First-principles data

According to HSE06 with spin-orbit coupling, 1T-platinum disulphide (geometry from r2SCAN plus rVV10 nonlocal correlation) has a calculated smallest direct gap of 1.69 eV. At the RPBE level, geikielite (MgTiO3) (R-3) (remark: the highest polar mode's) shows an ωTO(Γ) of 675 cm⁻¹. In the lab, Ni3Si (Pm-3m) shows a formation enthalpy of -149 kJ/mol (298 K). According to HSE, Ni3Si (trinickel silicide) (Pm-3m) has an E_f of -0.40 eV per atom. In the lab, CsSCN (Pnma) shows a volume of 26.31 Å³/atom (diffraction). According to HSE06+D3, CsSCN (caesium thiocyanate) (Pnma) has a volume of 25.6 Å³ per atom.